First-principles data

At the HSE06@PBE level, an isolated sheet of ordered In₀.₅Ga₀.₅S in P3m1, no. 156 (1-layer) shows a calculated lowest direct bandgap of 2.947 eV. According to PBEsol, ordered PdTe₀.₂₅Se₁.₇₅ in R3, no. 146 has a DOS within ~0.4 eV of E_F of 0.562 states/eV per atom and an E_mix (ref. PdTe₂ and PdSe₂, both Pa3̄) of 7.840 meV/atom. According to LDA, ScBiSb₂Te₆ in Cm, no. 8 has an electron effective mass m* of 0.36 m₀. At the PBE+D3(BJ) level, Ga substituting for W in 2H-WS2 in P63/mmc (under +4.5% of biaxial strain in the (0001) plane, 1 in 8) shows a substitutional energy of 3.7 eV. At the PBE level, a (001)-oriented ordered Hf₀.₅Zr₀.₅O₂ surface in P4̄2₁m, no. 113 (d_slab = 6.4 Å) shows an electron affinity χ of 2.3 eV. At the PBE level, a sheet of 2H-WSSe in P63mc (3 layers) (remark: doubtful: the gap is so narrow that the bands may be inverted) shows an orientationally averaged effective hole mass (harmonic average) of 1.133 m₀. At the PBE level, La₂BiAlO₆ in R3̄, no. 148 shows a unit cell dimension a of 5.958 Å, a cell parameter along the c axis of 13.81 Å, a mass per unit volume of 7.156 g/cc, a nearest-neighbor distance averaged over all atoms of 2.084 Å and an average distance from La to its 6 nearest neighbors of 2.504 Å. At the rev-vdW-DF2 level, Cl_Te (site 3 of 3) in ordered MoSe₀.₅Te₁.₅ in P3m1, no. 156 (1 of 12 replaced) (remark: doubtful) shows a substitutional energy of -0.3 eV. According to MACE-MPA-0 (machine-learned potential), Sb substituting for Zn in Cd2ZnTe3 in Cm (1 in 5) has a substitutional energy of 1.9 eV. According to r2SCAN, CsPbBr₂Cl in P4/mmm, no. 123 has an orientationally averaged effective hole mass (harmonic average) of 0.189 m₀. At the r2SCAN level, an isolated sheet of carbon in R3̄m, no. 166 (3-layer slab) shows an electron work function of 4.3 eV. Experimentally, C (bilayer graphene, P63/mmc) has a work function of 4.69 eV (few layers, 2 layers, 300 K, scanning Kelvin probe microscopy). At the r2SCAN level, Ge substituting for Sn (site 1 of 2) in Ni2CuSn in Amm2 (1 in 8) (remark: doubtful: it includes the strain energy of another functional's geometry) shows a substitutional energy of -0.1 eV. At the PBEsol level, the (010) surface of NiCu2 in Immm (8.8 Å film) shows a nearest-neighbor distance averaged over all atoms of 2.463 Å, a slab thickness d between the centres of the outermost atoms of 7.040 Å and a shortest nearest-neighbor distance of 2.456 Å. According to HSE06@PBE, ordered Ga₀.₅Al₀.₅N in P3m1, no. 156 has a calculated band gap of 4.3 eV. At the PBEsol level, a neutral Na-on-Ta antisite in Na2TaNbO6 in R-3 (40-atom cell) shows a net spin magnetization integrated over the cell of 4 Bohr magnetons and a maximum spin magnetic moment on a single atom of 0.360 Bohr magnetons. At the PET-OMat-S (machine-learned potential) level, ordered W₀.₇₅Mo₀.₂₅Te₂ in Pm, no. 6 (remark: doubtful: it includes the strain energy of another functional's geometry) shows an enthalpy of formation of -0.1 eV/atom. According to PBE, a neutral O vacancy in ceria (CeO2) in Fm-3m (24-atom cell) has a calculated width of the largest electronic gap close to E_F of 2.080 eV and a calculated E_gap (HOMO-LUMO) of 0.000 eV. Experiment gives undoped CeO2 (fluorite, Fm-3m) a band gap of 3.25 eV (powder, diffuse reflectance). At the PET-MAD-S 1.6 (machine-learned potential) level, In_Sn in PbSnSSe in R3m, no. 160 (1 of 7 replaced) shows a substitutional energy of -0.2 eV. According to PET-OMat-S+D3(BJ) (machine-learned potential), a (010)-oriented cadmium tetraphosphide surface in P2₁/c, no. 14 (d_slab = 7.7 Å) (remark: doubtful: the cells may differ in a second way, such as a distortion that only some of them made, so their differences needn't come from the stated change) has a γ_surf of 1.0 J/m². According to r2SCAN, the (100) surface of TiMo in Cmmm (9.4 Å film) has an electron work function of 3.7 eV. According to AM05, SiGe₄C in Cm, no. 8 has a mean atomic volume of 19 Å³/atom. According to PBEsol+D3(BJ), a (110)-oriented ordered CuIn₀.₅Al₁.₅ surface in Fmm2, no. 42 (d_slab = 8.6 Å) (remark: doubtful) has a DOS within ~0.2 eV of E_F of 0.359 states/eV per atom. At the PBEsol level, ordered Ga₀.₂Al₀.₈P in R3m, no. 160 shows a mean atomic volume of 20 Å³/atom. According to PBE, Hf_Zr in zirconium monosulfide in Pmmn, no. 59 (+1% equibiaxial strain parallel to (100), Hf doping level 25%) has a unit cell dimension a of 3.510 Å, a b of 3.643 Å, a cell parameter along the c axis of 5.591 Å, an average distance from the dopant site to its 6 nearest neighbors of 2.670 Å and a change in cell volume per atom of -1.625 %.